Simulation summary

crystal & space group & system & theory & volume [Å³/atom] & lab value \\
\hline
anatase TiO$_2$ & I4$_1$/amd & (100) biaxial strain, ε = +0.8% & Buckingham (force field) & 11.5 & unstrained TiO2 (I41/amd): volume = 11.36 Å³/atom (diffraction) \\
VMoSiN & R3m & at 1.5 GPa & DFT-PBE & 11.8 & - \\